Calculated properties

Formula, Space group, Case, Functional, Remark, Result, observed
MgRuSn4 intermetallic, No. 140, "neutral V_Ru defect, cell size N_atoms = 24", r2SCAN meta-GGA, -, density of states N(E) averaged over approximately E_F ± 0.4 eV 0.318 states/eV per atom, -
BaSeO3, No. 11, -, DFT (PBEsol), -, a-axis lattice constant 4.645 Å; unit-cell parameter b 5.642 Å; unit-cell parameter c 6.792 Å; calculated density 5.156 g/cm³; mean nearest-neighbor separation 1.924 Å; cell angle beta (conventional cell) 107.0 deg, "a = 4.677, b = 5.645, c = 6.851 Å (single crystal, single-crystal X-ray diffraction, on the paper's own axes)"
Hf, -, "(11-20)-oriented film, ~10 Å thick, outermost Hf replaced by Zr", DFT (PBE), -, mean nearest-neighbor separation 3.053 Å; thickness between the outermost atoms 7.802 Å; substituent–host NN distance in the slab 3.026 Å, -
Nb2VCN2, No. 139, -, DFT (PBEsol), without LO-TO splitting, highest Γ-point phonon frequency 774 cm^-1, -
NaLiTiMoO6, No. 146, -, rSCAN, -, calculated bandgap 2.74 eV, -
Ga4AsSb3, Cm, "(010) surface, 8.5 Å film", SevenNet-0 (machine-learned potential), -, E_surf 0.38 J/m^2, -
CrGe2SeS2, No. 71, -, r2SCAN meta-GGA, -, magnetic moment per atom 0.67 Bohr magnetons per atom, -
SrCuFeO3 (strontium copper iron oxide), No. 38, -, rigid-ion Morse (force field), doubtful: it relaxed to a cell whose proportions differ from the given one's by over 8%, lowest optical-branch frequency at the BZ center (negative for an imaginary mode) -194.1 cm^-1, -
SnSi3O8, Cmmm, "Al substituting for Si (site 1 of 2), 1 in 6", DFT-LDA, -, "a-axis lattice constant 6.046 Å; unit-cell parameter b 6.181 Å; unit-cell parameter c 5.687 Å; doped-site bond distance d_avg, averaged over the 6 nearest neighbours 1.889 Å; atomic volume change ΔΩ/Ω_0 1.696 %", -
Ge11Si, No. 156, -, PBE0, -, calculated widest gap in the density of states around E_F 1.538 eV; calculated gap between the highest occupied and lowest unoccupied levels 1.538 eV, -
In6As5Sb, No. 8, -, DFT (PBEsol), doubtful, elastic-constant Debye temperature T_D 213.6 K, -
AgInI4 (silver indium iodide), No. 164, "S_I defect (site 3 of 4), 1 out of 24", PBE+D3(BJ), -, substitutional energy 0.21 eV, -
TaW7N8, Pm, "Bi substituting for W (site 1 of 7), 1 in 14", vdW-DF2, -, density of states N(E) averaged over approximately E_F ± 0.4 eV 0.334 states/eV per atom, -
TlInS2 (thallium indium sulfide), No. 23, -, PET-OMat-S (machine-learned potential), doubtful: the cell and its end members may not have kept one structure, TlS–InS mixing energy (I4/mcm endmembers as reference) 0.800 meV per atom, -
Zr4CN(010) slab, No. 65, t_film = 7.7 Å, DFT (PBEsol), -, density of states N(E) averaged over approximately E_F ± 0.2 eV 0.847 states/eV per atom, -
LaRh2As2 (lanthanum rhodium arsenide), No. 129, "(100) face, t_film = 8.7 Å", WC, doubtful: it includes the strain energy of another functional's geometry, E_surf 1.20 J/m^2, -
α-AgGaO2, No. 166, "neutral O_i defect, 28-atom cell, μ_i = μ_i(pure element)", PBEsol+D3, doubtful: it includes the strain energy of another functional's geometry, formation energy E_f 1.88 eV, -
Ag2Mg4Ga2Se7S, No. 6, -, DFT (PBEsol), -, mean atomic volume 24.8 Å³ per atom, -
ordered Zr0.5Ti0.5O2, No. 7, -, MACE-MPA-0 (machine-learned potential), -, mean atomic volume 11.4 Å³ per atom, -
zinc-blende AlP, -, "Se_P defect, 1 out of 27", mBJ, -, calculated widest gap in the density of states around E_F 2.419 eV; calculated gap between the highest occupied and lowest unoccupied levels 0.000 eV, "undoped AlP (zinc blende, F-43m): band gap = 2.43 eV (298 K)"
ordered Ga0.5Al0.5As(100) slab, No. 31, t_film = 6.1 Å, PET-OMat-S (machine-learned potential), -, E_surf 0.60 J/m^2, -
SnC (tin carbide), No. 58, "(001) face, t_film = 7.1 Å", PET-MAD-S 1.6 (machine-learned potential), -, E_surf 0.65 J/m^2, -
beta-PbO, No. 57, "two-dimensional structure, 1 layer thick", DFT-LDA, -, electron affinity (EA) 2.49 eV, -
ZrTiV2Si8 (zirconium titanium vanadium silicide), No. 21, -, PET-OMAD-S (machine-learned potential), -, B_0 148 GPa, -
In4N3Cl3(010) slab, No. 8, t_film = 7.6 Å, r2SCAN+rVV10, -, electron affinity (EA) 5.21 eV, -
C49 TiSi2, Cmcm, -, DFT-LDA, -, density of states N(E) averaged over approximately E_F ± 0.2 eV 0.265 states/eV per atom, -
vacancy-ordered double perovskite Rb2SnBr6, No. 225, "neutral V_Sn defect, cell size N_atoms = 36", HSE06 hybrid DFT, doubtful: the cell's symmetry or starting geometry may have kept it from a lower structure, calculated widest gap in the density of states around E_F 1.129 eV; calculated gap between the highest occupied and lowest unoccupied levels 0.563 eV; net magnetic moment of the simulation cell (spin only) 4 μB; maximum site-projected spin moment 0.469 μB, -
BaSrZrTiO6, No. 25, -, revPBE, doubtful: it includes the strain energy of another functional's geometry, E_f -3.00 eV atom⁻¹, -
TlYS2 (thallium yttrium sulfide), No. 166, "(11-20) face, t_film = 4.0 Å", vdW-DF-C09, -, calculated minimum direct band gap 2.513 eV, -
CoCu intermetallic, No. 187, "(11-20) face, t_film = 4.9 Å", DFT-LDA, -, magnetic moment per atom 0.78 Bohr magnetons per atom, -
CdP2SnS6, No. 148, -, HSE06@PBE, -, calculated bandgap 2.12 eV, -
HfZr2SnSe8 (hafnium zirconium tin selenide), No. 12, -, r2SCAN+rVV10, -, E_f -1.26 eV atom⁻¹, -